GaAlS3 [Cm, #8] by MACE-MPA-0 (machine-learned potential) → volume 19.6 Å³ per atom
NbBi2O6 [Pbca] by CHGNet 0.3.0 (machine-learned potential) → volume 14.5 Å³ per atom; vs experiment: volume = 13.63 Å³/atom (295 K, diffraction)
t-hafnia by PBE+D3(BJ) → volume 11.2 Å³ per atom; vs experiment: HfO2 (P21/c): volume = 11.53 Å³/atom (diffraction)
ordered Cd0.25Hg0.75Se [P-43m, #215], (001) in-plane biaxial strain of -0.5% by GGA-PBEsol → volume 28.8 Å³ per atom